With GGA-PBEsol, we obtain for CrB-type tantalum monoboride (-0.75% uniaxial strain along [001]) (remark: without LO-TO splitting) a top optical phonon of 638 cm⁻¹.
With SCAN, we obtain for titanium chromium tin oxide (TiCrSn$_2$O$_8$) (Immm) (remark: doubtful: it includes the strain energy of another functional's geometry) an energy of formation of -2.32 eV per atom.
With GGA-PBEsol, we obtain for the La-Cd-Al compound LaCd$_3$Al$_2$ (P6/mmm) a density of states within about 0.2 eV of the Fermi level of 0.549 states/eV per atom, a shear modulus (Hill average) of 32.86 GPa, a Young's modulus (Hill average) of 84.63 GPa, an elastic constant C11 of 105.8 GPa, an elastic constant C12 of 45.39 GPa and an elastic constant C13 of 43.10 GPa.
With HSE06, we obtain for AgSbS (Pmn21) an elastic Debye temperature of 165.5 K.
Calculations on Ti3Ru4Pt (Pmmm) with MACE-MPA-0 (machine-learned potential) yield a lowest optical phonon at the zone centre (negative if imaginary) of 50.20 cm⁻¹.
With HISS, we obtain for gallium aluminum phosphide (Ga$_4$AlP$_5$) (I$\bar{4}$) a transverse speed of sound in a polycrystal of 4.008 km/s and an elastic Debye temperature of 486.7 K.
With r²SCAN, we obtain for cesium hexafluoroaurate (R$\bar{3}$) (-2% biaxial strain in the (10-10) plane) a static permittivity of 4.3.
As measured, LiO (P63/mmc) has a volume of 8.47 Å³/atom (diffraction). With SCAN, we obtain for lithium peroxide (C2/m) a volume of 8.7 Å³ per atom.
Calculations on potassium thorium tin sulfide (K$_2$ThSnS$_4$) (P2/m) with r2SCAN+D3(BJ)-ATM (remark: doubtful: it includes the strain energy of another functional's geometry) yield an energy of formation of -1.65 eV per atom.
With SCAN, we obtain for BaBi (P-6m2) (remark: doubtful: it includes the strain energy of another functional's geometry) an energy of formation of -1.01 eV per atom.
With GGA-PBEsol, we obtain for strontium magnesium gallium germanide (SrMgGaGe$_2$) (I$\bar{4}$m2) a density of states within about 0.2 eV of the Fermi level of 0.320 states/eV per atom, a shear modulus (Hill average) of 21.73 GPa, a Young's modulus (Hill average) of 57.23 GPa, an elastic constant C11 of 87.18 GPa, an elastic constant C12 of 30.16 GPa and an elastic constant C13 of 37.88 GPa.
Calculations on Hg$_3$BeTeS$_3$ (R3m) with r²SCAN yield a volume of 24.8 Å³ per atom.
With r²SCAN, we obtain for GaIn$_4$PAs$_4$ (R3m) (+3% biaxial strain in the (0001) plane) a lattice constant a of 4.356 Å, a lattice constant c of 51.05 Å, a density of 5.104 g/cm³, a mean distance to the nearest neighbour of 2.584 Å, a shortest distance from Ga to its first shell of neighbours of 2.367 Å and a longest distance from Ga to its first shell of neighbours of 2.612 Å.
Calculations on the Ag-In-Sn compound Ag$_8$InSn$_3$ (Imm2) with r²SCAN yield a density of 9.451 g/cm³, a mean distance to the nearest neighbour of 2.940 Å, a lattice constant a of 9.041 Å, a lattice constant b of 10.01 Å, a lattice constant c of 5.180 Å and a mean distance from In to its 12 nearest neighbours of 3.033 Å.
Calculations on hafnium platinum selenide (Hf$_2$PtSe$_6$) (P$\bar{3}$m1) with r2SCAN+D3(BJ) yield an energy of formation of -1.18 eV per atom.
Experimentally, SrO2 (I4/mmm) has a volume of 13.76 Å³/atom (diffraction). With MACE-MPA-0+D3(BJ) (machine-learned potential), we obtain for SrO2 (I4/mmm) a volume of 14.4 Å³ per atom.